First-principles data

GGA-PBEsol run on AgOSeY(11-20) surface (No. 166), slab thickness = 3.9 Å finished: theoretical smallest direct gap = 1.439 eV
HSE03 run on SSb2Se2 (No. 160), 2D sheet, thickness of 2 layers finished: theoretical smallest direct gap = 0.659 eV [lab value: SSb2Se2 (alloy, Pnma): band gap 1.25 eV (nanostructure, optical absorption)]
HSE run on AsGaInSb (No. 17) finished: theoretical smallest direct gap = 0.167 eV
HISS run on MgSiTe4Tl2(100) surface (No. 121), slab thickness = 16.7 Å finished: theoretical smallest direct gap = 1.450 eV
HSE run on Mg2Cd2Se3Te (R3m), (11-20) surface, 8.7 Å film finished: theoretical smallest direct gap = 2.542 eV
HSE run on Mg2Se4TeZn3(11-20) surface (No. 160), slab thickness = 8.2 Å finished: theoretical smallest direct gap = 2.955 eV
evGW0@r2SCAN run on InSiTe3 (No. 162), 2D sheet, 1 ML finished: theoretical smallest direct gap = 2.129 eV
GGA-PBEsol run on Ba2Cl2PTl(11-20) surface (No. 187), slab thickness = 8.9 Å finished: theoretical smallest direct gap = 0.505 eV
PBEsol+D4 run on Ca2CdO3, thin film exposing the (001) face, approx. thickness: 10 Å, orientation: {110} (parent cubic basis), substitution: Mg for outermost Ca finished: theoretical smallest direct gap = 1.080 eV
HSE run on LiNaO4Se(100) surface (No. 82), slab thickness = 7.9 Å finished: theoretical smallest direct gap = 5.947 eV
HSE run on OsRuTe4 (No. 10) finished: theoretical smallest direct gap = 1.563 eV
WC run on CsMo3S3 (P63/m), (0001) surface, 8.8 Å film finished: theoretical smallest direct gap = 0.158 eV
revTPSS run on K2MgSnTe4(100) surface (No. 121), slab thickness = 17.1 Å finished: theoretical smallest direct gap = 1.381 eV
HSE06+D3(BJ) run on sodium hexachlorozirconate (No. 148), 2D sheet, 1 ML finished: theoretical smallest direct gap = 5.219 eV
HSE run on HfS8Sn2Zr (No. 119) finished: theoretical smallest direct gap = 2.094 eV
GW (G0W0 from r2SCAN) run on NaHClBr (Cm), (010) surface, 4.4 Å film (remark: doubtful) finished: theoretical smallest direct gap = 8.995 eV
rVV10 run on Hf4TiSSe9 (Cm), sheet, 2 layers finished: theoretical smallest direct gap = 0.192 eV
HSE run on ZnSiSb2 (I-42d), (110) surface, 10.7 Å film finished: theoretical smallest direct gap = 1.104 eV
HSE run on LuO4Y, thin film exposing the (010) face, ca. 7 Å thick, in the ordered crystal's own setting finished: theoretical smallest direct gap = 4.035 eV
HSE run on Ba2S3Sr(10-10) surface (No. 164), slab thickness = 3.8 Å finished: theoretical smallest direct gap = 2.226 eV
HISS run on CdZn4S5 (Imm2), (100) surface, 7.7 Å film finished: theoretical smallest direct gap = 3.828 eV [lab value: CdZn4S5 (alloy, F-43m): band gap 3.25 eV (film, 190 nm, optical absorption)]
DFT-LDA run on Cd2H2O3 (No. 164), 2D sheet, 1 ML finished: theoretical smallest direct gap = 0.954 eV
HSE run on Bi2Sb2Te3(11-20) surface (No. 166), slab thickness = 8.7 Å finished: theoretical smallest direct gap = 0.585 eV
GW (G0W0 from r2SCAN) run on PRuS (No. 14) finished: theoretical smallest direct gap = 1.575 eV
HSE run on CsCl-type cesium hydride(110) surface, slab thickness = 15.8 Å finished: theoretical smallest direct gap = 3.616 eV [lab value: CsH (Fm-3m): band gap 4.4 eV (at zero pressure)]
HSE run on C4MoSiW2(11-20) surface (No. 156), slab thickness = 4.7 Å finished: theoretical smallest direct gap = 0.505 eV
HSE run on Ag3BaSb2(110) surface (No. 12), slab thickness = 4.4 Å finished: theoretical smallest direct gap = 0.322 eV
r2SCAN-L run on As3GaIn2(110) surface (No. 20), slab thickness = 17.0 Å finished: theoretical smallest direct gap = 0.946 eV
HSE06+D3 run on Mo2SSe5W (No. 8), 2D sheet, thickness of 2 layers finished: theoretical smallest direct gap = 1.855 eV
r²SCAN run on AsAuSn (No. 5) (remark: doubtful: the gap is so narrow that the bands may be crossed or inverted) finished: theoretical smallest direct gap = 0.694 eV
HSE run on ordered MoSe0.5Te1.5 (No. 8), 2D sheet, 1 ML finished: theoretical smallest direct gap = 1.580 eV, hole mass (harmonic mean over directions) = 0.608 m_e
HISS+SOC run on AlBCu2Se4(100) surface (No. 82), slab thickness = 10.8 Å finished: theoretical smallest direct gap = 1.667 eV